According to DFT (r2SCAN), tetragonal Ca1 F1 H2 Rb1 (P4/mmm) (-0.8% uniaxial strain along [100]) (remark: without LO-TO splitting) has a highest zone-center phonon frequency of 1186 cm⁻¹.

According to MACE-MPA-0 (machine-learned potential), monoclinic ordered InGaS2.5Se0.5 (C2) (-3% uniaxial strain along [100]) has a volume of 21 Å³ per atom.

According to DFT (LDA), rock-salt ZnS (Fm-3m) (remark: doubtful) has a density of states within about 0.4 eV of the Fermi level of 0.262 states/eV per atom.

At the HISS level, rhombohedral Mg1 O6 Sc2 Zn2 (R3m) shows a theoretical smallest direct gap of 5.168 eV.

At the PET-OMat-S+D3(BJ) (machine-learned potential) level, Li2HfI6 (R-3) shows an elastic constant C44 of 8.15 GPa and a Poisson's ratio (Hill average) of 0.219.

At the RPA@r²SCAN level, tetragonal Al2 B1 P3 (I-4m2) shows a formation energy of -0.5 eV per atom.

According to DFT (r2SCAN), trigonal C1 Ge3 Sn4 (P3m1) has a density of states within about 0.2 eV of the Fermi level of 0.242 states/eV per atom.

According to DFT (PBEsol), orthorhombic I3 In2 Na1 (Immm) has a formation energy of -0.8 eV per atom.

At the DFT (r2SCAN) level, orthorhombic ordered Cs0.5K0.5S (Imm2) shows a volume of 39 Å³ per atom.

According to DFT (PBEsol), rhombohedral ordered ZnIn0.5Ga1.5O4 (R-3m) has a lowest optical phonon at the zone centre (negative if imaginary) of 100.8 cm⁻¹, a mean electronic relative permittivity of 4.416, a mean lattice thermal conductivity at 300 K of 15.71 W/(m K), a lattice thermal conductivity across the c axis at 300 K of 14.68 W/(m K), a lattice thermal conductivity along the c axis at 300 K of 17.79 W/(m K) and a mean lattice thermal conductivity at 300 K with a single isotope of each element of 15.88 W/(m K).

According to r²SCAN+rVV10, monoclinic Cl4 In2 Zn1 (C2/m) has a density of 4.119 g/cm³, a mean distance to the nearest neighbour of 2.576 Å, a lattice constant a of 12.40 Å, a lattice constant b of 3.687 Å, a lattice constant c of 8.008 Å and a β of the conventional cell of 105.9 °.

At the EAM (force field) level, tetragonal Ag3 Cu1 (I4/mmm) shows a shear modulus (Hill average) of 35.78 GPa, a Young's modulus (Hill average) of 97.46 GPa, an elastic constant C11 of 142.0 GPa, an elastic constant C12 of 108.6 GPa, an elastic constant C13 of 103.5 GPa and an elastic constant C33 of 144.2 GPa.

According to DFT (r2SCAN), tetragonal Ca2 Ni3 P4 (P-4m2) has a volume of 15 Å³ per atom.

At the DFT (LDA) level, monoclinic Ba1 S1 Se2 (Cc) (remark: doubtful: it relaxed to a cell whose proportions differ from the given one's by over 8%) shows a lowest optical phonon at the zone centre (negative if imaginary) of 34.09 cm⁻¹.

At the r²SCAN+D3(BJ) level, cubic tetrafluorosilane (I-43m) (at 6 GPa) shows a volume of 12 Å³ per atom. In the lab, SiF4 (I-43m) at ambient pressure shows a volume of 15.83 Å³/atom (diffraction).

According to DFT (r2SCAN), CuAu-ordered Al0.5Ga0.5N (P-4m2) (1 + 1 superlattice) (remark: doubtful: two programs disagree under PBEsol) has a lattice thermal conductivity along the c axis at 300 K of 119.7 W/(m K).